First-principles data

Task: estimate the PET-OMat-S (machine-learned potential) result for In3PAs2 (I-4m2, tetragonal).
Answer: lowest optical phonon frequency at Γ (imaginary shown as negative) 51.76 cm^-1

Task: estimate the rSCAN result for a neutral V vacancy (next to 6 N) in V3CN2 (P-3m1) (24-atom cell).
Answer: N(E) within ~0.4 eV of EF 0.635 states/eV per atom

Task: estimate the DFT (PBE) result for TaV intermetallic (Cmmm, orthorhombic).
Answer: heat of formation 0.1 eV atom⁻¹

Q: What does DFT-LDA give for CuAu-ordered Ga0.5Al0.5As (P-4m2, tetragonal)?
A: The calculated largest eigenvalue gap in the neighborhood of the Fermi level is 1.029 eV and the calculated ε(lowest unoccupied) − ε(highest occupied) is 1.029 eV.

Q: What does DFT (PBEsol) give for a (110)-cut slab of PbBi intermetallic (parent-cubic {100} orientation, thickness of about 12 Å, with replacement of the outermost lead by gallium) (remark: doubtful)?
A: The N(E) within ~0.2 eV of EF is 0.458 states/eV per atom.

Q: What does LAK give for ordered InGa0.5Al0.5O3 (P-6m2, hexagonal)?
A: The calculated largest eigenvalue gap in the neighborhood of the Fermi level is 2.768 eV and the calculated ε(lowest unoccupied) − ε(highest occupied) is 2.768 eV.

Q: What does DFT (PBE) give for C replacing N in zinc-blende gallium mononitride (F-43m, cubic) (substituted fraction x = 1/16)?
A: The substitution energy is 3.3 eV.

Q: What does rev-vdW-DF2 give for the aluminum niobium nitride Al3Nb3N8 (Pm, monoclinic)?
A: The direction-averaged hole mass mh (harmonic mean) is 1.269 mₑ.

Task: estimate the DFT (PBE) result for a (111) slab of vacancy-ordered double perovskite cesium hexaiodostannate(IV) (d_slab = 20.9 Å).
Answer: surface energy γ 0.0 J/m^2

Q: What does DFT (PBEsol) give for a neutral As vacancy in ZnSnAsSb (R3m, rhombohedral) (28-atom simulation cell)?
A: The mean outward relaxation of the nearest neighbours around the defect is 0.308 Å and the maximum host-atom displacement is 0.645 Å.

Task: estimate the r2SCAN+rVV10 result for a neutral Bi self-interstitial in half-Heusler lanthanum platinum bismuthide (24-atom simulation cell, with respect to the elemental phases) (remark: doubtful: it includes the strain energy of another functional's geometry).
Answer: formation energy E_f 2.9 eV

Task: estimate the r2SCAN meta-GGA result for the tantalum niobium germanide Ta2NbGe6 (C222, orthorhombic).
Answer: N(E) within ~0.4 eV of EF 0.315 states/eV per atom

Q: What does PBE+D3(BJ) give for P replacing Se (next to 2 Ti and 1 Zr) in ordered Zr0.5Ti0.5SeTe (Pm, monoclinic) (substituted fraction x = 1/8)?
A: The N(E) within ~0.4 eV of EF is 0.338 states/eV per atom.

Task: estimate the DFT (PBE) result for rock-salt barium monoselenide (Fm-3m, cubic).
Answer: V/N 37 Å3/atom
Experimentally, it has a volume of 35.94 Å³/atom (diffraction).

Q: What does PBE+D3(BJ) give for a neutral In vacancy (site 2 of 3) in ordered In0.75Ga0.25Se0.5S0.5 (P3m1, trigonal) (biaxial ε∥ = +1.5% on (0001), 32 atoms/cell)?
A: The mean outward relaxation of the nearest neighbours around the defect is -0.775 Å and the maximum host-atom displacement is 1.347 Å.

Q: What does WC give for the (100) surface of RuCuAl4 (P4/nmm) (8.3 Å film) (remark: doubtful: it includes the strain energy of another functional's geometry)?
A: The surface energy γ is 1.4 J/m^2.